Task: estimate the mBJ result for the V_N^{0} defect (site 1 of 8) in ordered Si0.5Ge2.5N4 in Pm, No. 6 (28-atom simulation cell).
Answer: net spin moment of the cell 1 μB and largest spin moment on one atom 0.201 μB

Q: What does r²SCAN give for the P_Si defect (site 4 of 4) in ordered Si0.5Sn0.5 in P1, No. 1 (1 of 16 replaced)?
A: The lattice constant a is 4.234 Å, the lattice constant b is 7.289 Å, the lattice constant c is 7.431 Å, the mean distance from the doped site to its 4 nearest neighbours is 2.591 Å and the change in volume per atom is 0.054 %.

Task: estimate the GGA-PBEsol result for the V_S^{0} defect (next to 3 Sn) in Sn3TiS4Te4 in R3m, No. 160 (24-atom simulation cell).
Answer: density of states within about 0.4 eV of the Fermi level 0.494 states/eV per atom

Q: What does GGA-PBEsol give for the Co_Ni^{0} defect (site 1 of 2) in NiCoSi4 in Imma, No. 74 (24-atom host supercell, chemical potentials taken from the elemental phases) (remark: doubtful: it includes the strain energy of another functional's geometry)?
A: The formation energy is -0.3 eV.

Task: estimate the WC result for the (110) surface of Fe2CoNi in P4/mmm (4.1 Å film) (remark: doubtful: it includes the strain energy of another functional's geometry).
Answer: surface energy 2.5 J/m²

Task: estimate the GGA-PBEsol result for the Al_i^{0} defect in Al5GaSb6 in P3m1, No. 156 (48-atom host supercell, chemical potentials taken from the elemental phases) (remark: doubtful: it includes the strain energy of another functional's geometry).
Answer: formation energy 1.7 eV

Experimentally, LiO (P63/mmc) has a volume of 8.47 Å³/atom (diffraction).
Q: What does PET-OMAD-S (machine-learned potential) give for hexagonal dilithium peroxide?
A: The volume is 8 Å³ per atom.

Task: estimate the GGA-PBE result for a neutral Be vacancy in Be4CuCd in F-43m (24-atom cell).
Answer: mean outward shift of the defect site's first shell of neighbours 0.012 Å and largest shift of a host atom 0.104 Å

Task: estimate the mBJ result for KSbO3 (potassium metaantimonate) in R-3, No. 148 (remark: doubtful).
Answer: hole mass (harmonic mean over directions) 5.359 m_e

Task: estimate the GGA-PBEsol result for neutral antisite vanadium on the sodium sublattice (site 1 of 2) in Na3VO4 (trisodium orthovanadate) in I-42m, No. 121 ((001)-oriented, in-plane biaxial strain of +2.4%, supercell size 32 atoms).
Answer: mean outward shift of the defect site's first shell of neighbours -0.352 Å and largest shift of a host atom 0.355 Å

Task: estimate the GGA-PBEsol result for the Cu_Co defect in B2 FeCo (1 of 16 replaced).
Answer: net spin moment of the cell 70.35 μB and largest spin moment on one atom 2.754 μB

Q: What does GGA-PBEsol give for the Al_Sn defect in CdSnAs2 (cadmium tin diarsenide) in R-3m, No. 166 (1 of 7 replaced)?
A: The density of states within about 0.4 eV of the Fermi level is 0.512 states/eV per atom.

Task: estimate the AM05 result for the (100) SnPdAuAg surface in Pmn21, No. 31 (9.4 Å slab).
Answer: work function 4.6 eV

Task: estimate the GGA-PBEsol result for the (11-20) CoPtO2 surface in R-3m, No. 166 (4.2 Å slab).
Answer: density of states within about 0.2 eV of the Fermi level 0.853 states/eV per atom

Task: estimate the GGA-PBE result for Cd3Mg3Se5S in P31m, No. 157.
Answer: hole mass (harmonic mean over directions) 0.368 m_e and energy of mixing from MgCdS2 and MgCdSe2 in the P3m1 structure -0.908 meV/atom

Task: estimate the GGA-PBEsol result for the Mn_Rh defect in delafossite RhCuO2 (1 of 7 replaced).
Answer: lattice constant a 3.050 Å, lattice constant c 17.04 Å, mean distance from the doped site to its 6 nearest neighbours 2.013 Å and change in volume per atom -0.819 %

Q: What does r²SCAN give for the O_N defect (next to 3 In and 3 Y) in InYN2 in P-3m1, No. 164 (5.56% O doping)?
A: The lattice constant a is 3.393 Å, the lattice constant c is 16.45 Å, the mean distance from the doped site to its 6 nearest neighbours is 2.442 Å and the change in volume per atom is 0.065 %.

Q: What does GGA-PBE give for the (010) surface of cotunnite-type CaH2 in Pnma (8.9 Å film)?
A: The ionization potential is 4.5 eV.

Q: What does MACE-MPA-0 (machine-learned potential) give for the Al_Ni^{0} defect in Al2CuNi in P4/mmm, No. 123 (32-atom host supercell, chemical potentials taken from the elemental phases)?
A: The formation energy is 2.3 eV.

Task: estimate the PET-OMAD-S (machine-learned potential) result for the V_Sn^{0} defect in SnPbSTe in R3m, No. 160 (28-atom host supercell, chemical potentials taken from the elemental phases).
Answer: formation energy 1.0 eV

Task: estimate the SevenNet-0 (machine-learned potential) result for ordered In0.5Al0.125Ga0.375N in Pm, No. 6.
Answer: volume 14 Å³ per atom

Q: What does GGA-PBE give for the Pd_i^{0} defect in PdS2 (palladium disulfide) in Pbca, No. 61 (S-rich limit, 24-atom supercell) (remark: doubtful: it includes the strain energy of another functional's geometry)?
A: The formation energy is 2.7 eV.

Q: What does LDA give for the (0001) GaInO3 surface in R-3, No. 148 (18.6 Å slab)?
A: The mean distance to the nearest neighbour is 1.970 Å, the distance between the film's outermost nuclei is 16.63 Å and the shortest distance between two atoms is 1.902 Å.

Experiment gives NiPtCoFe (alloy, Fm-3m) a saturation moment per atom of 1.452 μB (50 K, isothermal magnetization).
Q: What does GGA-PBEsol give for NiPtCoFe in Pmm2, No. 25?
A: The net magnetic moment is 1.4 μB per atom.

In experiments on MnGe (P213), the saturation moment per atom is 0.95 μB (B20, in a saturating field, 5 K, approximate; field-induced technical saturation above about 13 T, helimagnet, magnetization curves).
Task: estimate the rSCAN result for B20 manganese monogermanide.
Answer: net magnetic moment 1.1 μB per atom

Q: What does r2SCAN+D3(BJ) give for the (100) ordered ZnS0.6Se0.4 surface in C2, No. 5 (17.3 Å slab)?
A: The electron affinity is 4.2 eV.

When bulk ZrGeTe4 (Cmc21) is measured, the band gap is 0.5 eV (photoresponse onset).
Task: estimate the HSE06@PBE result for the (110) ZrGeTe4 surface in Cmc21, No. 36 (11.5 Å slab).
Answer: computed band gap 1.1 eV

Q: What does PBE0@PBE give for the N_O defect (next to 4 Be) in ZnBe3O4 in Amm2, No. 38 (1 of 16 replaced)?
A: The computed gap between filled and empty levels is 3.414 eV, the net spin moment of the cell is 1 μB and the largest spin moment on one atom is 0.258 μB.

Task: estimate the HSE06@PBE result for the (100) face of LiZnPS4 (lithium zinc thiophosphate) in I-4, No. 82 (11.4 Å slab).
Answer: electron affinity 3.2 eV

Q: What does GGA-PBEsol give for the Ge_Ga defect in Ga2Th in I41/amd, No. 141 (biaxial ε∥ = +1.6% on (001), doping level 1/20)?
A: The lattice constant a is 4.278 Å, the lattice constant c is 14.43 Å, the mean distance from the doped site to its 3 nearest neighbours is 2.471 Å and the change in volume per atom is -0.022 %.

Measurements on AgCl (Fm-3m) find an ionisation energy of 6 eV (photoemission threshold).
Task: estimate the r²SCAN result for the (001) surface of rock-salt AgCl in Fm-3m (11.2 Å film).
Answer: ionization potential 5.8 eV

Q: What does optB86b-vdW give for an ultrathin sheet of ordered WS1.5Se0.5 in P21/m, No. 11 (1L nanosheet) (remark: doubtful)?
A: The electron affinity is 3.7 eV.